Calculated properties

crystal & space group & system & functional & remark & result & experiment \\
\hline
GdF$_3$ (gadolinium fluoride) & Fm$\bar{3}$m & - & r²SCAN & the magnetic order is undecided & maximum local moment m$_{max}$ 6.91 μB; μ$_{0M}$ 1.86 T; energy of the lowest non-ferromagnetic order relative to the ferromagnetic state 0.0 meV per magnetic atom & GdF3 (Pnma): saturation moment per atom 1.75 μB (powder, 2 K, VSM magnetometry) \\
IrNiSi & Pnma & (001) slab, treated as non-magnetic & r²SCAN & - & E$_{vac}$ − E$_F$ 4.90 eV & - \\
NiSi3P4 & I-42m & - & r2SCAN+rVV10 & - & D$_{calc}$ 3.22 g cm⁻³; energy relative to competing phases -19 meV per atom; atomisation energy per atom 4.49 eV/atom & - \\
Be$_{15}$Zn$_{16}$HgTe$_{32}$ & I$\bar{4}$m2 & (111) slab & r²SCAN & - & E$_{surf}$ 0.34 J/m² & - \\
SrMgF4 & Cmc21 & - & r2SCAN+rVV10 & - & magnetic moment per atom 0.00 μB/atom & - \\
brannerite-type magnesium metavanadate & - & (20$\bar{1}$) slab & r²SCAN & - & E$_{surf}$ 0.81 J/m² & - \\
SrO2 & I4/mmm & - & HSE & - & formation enthalpy -1.90 eV/atom & formation enthalpy -156.4 kcal/mol (single crystal, 298 K) \\
Pt$_5$MgSi & P4/mmm & - & r²SCAN & - & G 85 GPa; E 225 GPa & - \\
MgY$_2$O & R$\bar{3}$m & (10$\bar{1}$4) slab & r²SCAN & - & E$_{surf}$ 0.86 J/m² & - \\
Cu2BeGeSe4 & I-42m & - & HSE & - & atomic volume 20.4 Å3/atom & - \\
SnMg$_3$Cs$_2$P$_4$ & P$\bar{3}$m1 & - & HSE & - & atomic volume 27.9 Å3/atom & - \\
CoPd2Te2 & Ibam & - & r²SCAN & - & G 40 GPa; E 107 GPa & - \\
Mo$_2$P$_3$O$_{12}$ & P1 & - & r2SCAN+U & - & formation enthalpy -2.29 eV/atom & - \\
In$_{16}$CdCa$_7$O$_{32}$ & P$\bar{4}$3m & - & r2SCANh & - & formation enthalpy -2.18 eV/atom & - \\
Cu$_7$SrP$_8$N$_{16}$ & I$\bar{4}$ & - & B3LYP & - & D$_{calc}$ 4.96 g cm⁻³; energy relative to competing phases 256 meV per atom & - \\
Ba$_2$SeO$_5$ & I4mm & (110) slab & r²SCAN & a learned potential puts a cut that couldn't be used 0.13 J/m² lower & semilocal IP 3.79 eV; χ (semilocal DFT) 1.04 eV & - \\
Er2Ni3In5 & Cmc21 & - & r²SCAN & - & bulk modulus K 93 GPa & - \\
ZnCoZr & Imma & - & r²SCAN & - & atomic volume 15.3 Å3/atom & - \\
TaHfB$_3$ & Cmcm & - & r²SCAN & - & formation enthalpy -0.99 eV/atom & - \\
YTa2N4 & Cmcm & compare: mixture & RPBE & - & volume calculated with the RPBE functional 12.01 Å3/atom; formation energy computed using the RPBE functional -1.146 eV/atom & - \\
Ba$_4$TbO$_{10}$B$_3$ & Cm & - & r²SCAN & - & D$_{calc}$ 5.12 g cm⁻³; energy relative to competing phases 51 meV per atom & - \\
Sn$_2$CdTb & P4/mmm & - & r²SCAN & 4f moments left out & magnetic moment per atom 0.00 μB/atom & - \\
Hf$_5$YN$_6$ & C2/m & neutral N vacancy & r²SCAN & - & change in total cell magnetization due to one vacancy 0.00 μB & - \\
Th & Fm-3m & - & r2SCAN+D4 & - & atomic volume 31.6 Å3/atom & volume 32.86 Å³/atom (diffraction) \\